When Zr2VFe3 (R-3m) is calculated with MS-PBEl (remark: doubtful), the net magnetization is 0.52 μB/atom.

When BaHfSb2O8 (C2/m) (on the lattice of BaHfAs2O8) is calculated with HISS, the calculated energy gap is 5.17 eV.

We ran r2SCAN on ZrPdGa (P-6m2) (on the lattice of NbPdGa) (remark: doubtful) and found that its mean density of states in a window of roughly ±0.2 eV centred on EF is 0.484 states/eV per atom.

We ran HSE06 on NbMoRhAl5 (Pmm2) (remark: doubtful: it includes the strain energy of another functional's geometry) and found that its ΔEf is -0.49 eV per atom.

When RbTlInNbTe4 (I222) is calculated with r2SCAN (remark: without LO-TO splitting), the highest-frequency Γ mode without LO–TO splitting is 268 cm⁻¹.

We ran SevenNet-0+D3(BJ) (machine-learned potential) on SiSSe (C2/m) (remark: without LO-TO splitting) and found that its highest-frequency Γ mode without LO–TO splitting is 554 cm⁻¹.

When NaMg2AlS4 (I-42m) is calculated with PET-MAD-S 1.6 (machine-learned potential), the elastic constant C44 is 30.25 GPa, the polycrystalline Poisson's ratio ν (Hill average) is 0.340, the aggregate compressional wave velocity VP is 6.068 km/s, the vt (polycrystal) is 2.986 km/s and the elastic Debye temperature θD is 352.1 K.

We ran PBEsol on V3Mo2 (R-3m) (-2.25% uniaxial strain along [0001]) and found that its cell volume per atom is 13.8 Å³/atom.

We ran PET-OMat-S+D3(BJ) (machine-learned potential) on Zn2Cd2Se2TeS (P1) and found that its minimum optical phonon frequency ω_min at the Γ point (imaginary modes negative) is 44.94 cm⁻¹.

We ran HSE06+D3 on Zr2PtS6 (P-3m1) (+1% uniaxial strain along [1-100]) and found that its calculated minimum vertical band gap is 1.992 eV, its strain energy is 0.948 meV/atom and its uniaxial stress (+ tensile, − compressive) is 1.485 GPa.

When Cd6Se3TeS2 (P31m) is calculated with HSE06, the mass density is 5.317 g/cm^3, the mean nearest-neighbour (NN) spacing is 2.615 angstrom, the a is 7.505 angstrom, the lattice parameter c is 7.064 angstrom, the avg. distance from Te to its 4 NNs is 2.829 angstrom and the avg. distance from S to its 4 NNs is 2.560 angstrom.

We ran PBEsol on stannite Cu2CdSnS4 (I-42m) (+3.6% uniaxial strain along [100]) and found that its calculated energy gap is 0.00 eV. In experiments on unstrained Cu2CdSnS4 (stannite, I-42m), the band gap is 1.29 eV (direct).

When AgZn2AlSe3S (Cm) is calculated with PBEsol, the cell volume per atom is 22.3 Å³/atom.

We ran PET-OMat-S (machine-learned potential) on CuSiO3 (copper(II) metasilicate) (R-3) (remark: without LO-TO splitting) and found that its highest-frequency Γ mode without LO–TO splitting is 725 cm⁻¹.

When Fr2CsScF6 (I4/m) is calculated with r2SCAN (remark: doubtful: the cell and its end members may not have kept one structure), the excess enthalpy over a mechanical mixture of I4/m Fr3ScF6 and I4/m Cs3ScF6 is -8.706 meV/atom.

We ran r2SCAN on Co5Al3 (Im-3m) and found that its net magnetization is 0.75 μB/atom.

When GaAl2Sb3 (P31m) is calculated with DD-r2SCANH, the calculated energy gap is 1.24 eV.

We ran PBEsol on YNiAs (P63mc) (on the lattice of YPdAs) and found that its minimum optical phonon frequency ω_min at the Γ point (imaginary modes negative) is 76.82 cm⁻¹.

We ran PBEsol on RbCdP (P63/mmc) (remark: doubtful: the gap is so narrow that the bands may be inverted) and found that its hole effective mass (harmonic mean over directions) is 0.064 mₑ.

When SnGeSe4 (Cmmm) is calculated with PBEsol, the mean density of states in a window of roughly ±0.2 eV centred on EF is 0.421 states/eV per atom.

When delafossite LuAgO2 (R-3m) is calculated with r2SCAN, the highest zone-center phonon frequency of the computed cell is 621.8 cm⁻¹.

We ran r2SCAN+D3(BJ) on chalcopyrite MgSiAs2 (I-42d) (-1.5% biaxial strain in the (001) plane) and found that its calculated energy gap is 1.63 eV. Experiment gives unstrained MgSiAs2 (I-42d) an optical gap of 1.83 eV (at an unstated temperature).

When Cu2ZnSnS4 (copper zinc tin sulphide) (P-42m) (-2.4% biaxial strain in the (001) plane) is calculated with rVV10, the mean density of states in a window of roughly ±0.2 eV centred on EF is 0.103 states/eV per atom, the strain energy is 6.083 meV/atom and the average in-plane stress (σxx + σyy)/2 (tensile > 0) is -1.952 GPa.

When CsInI2 (C2/c) is calculated with PBEsol, the hole effective mass (harmonic mean over directions) is 0.683 mₑ, the Hill shear modulus is 2.62 GPa, the E_Hill is 7.10 GPa, the polycrystalline Poisson's ratio ν (Hill average) is 0.356 and the aggregate compressional wave velocity VP is 1.655 km/s.

We ran AM05 on BaAg4As2 (R-3m) and found that its ΔEf is -0.37 eV per atom.

We ran r2SCAN on β-Si3N4 (P63/m) (at 9 GPa) and found that its calculated energy gap is 5.11 eV. Measurements on Si3N4 (amorphous) at ambient pressure find a band gap of 5.0 eV (approximate value).

We ran SevenNet-l3i5 (machine-learned potential) on ZnHfO3 (R-3) and found that its cell volume per atom is 11.9 Å³/atom.

We ran HSE06+D3(BJ) on C2F6O3 (P-1) (at 4.5 GPa) and found that its calculated energy gap is 7.84 eV.

When MoF2Cl2 (P2/c) (at 4.5 GPa) is calculated with GW (G0W0 from HSE06), the calculated energy gap is 2.78 eV.

When Ba3In2As3P (C2) is calculated with r2SCAN, the cell volume per atom is 32.1 Å³/atom.

We ran PBEsol on Ti3GaAl2 (Cmmm) and found that its ΔEf is -0.45 eV per atom.

When La2Pd2GeAs (P-6m2) is calculated with r2SCAN+D3(BJ)-ATM+SOC, the ΔEf is -1.21 eV per atom.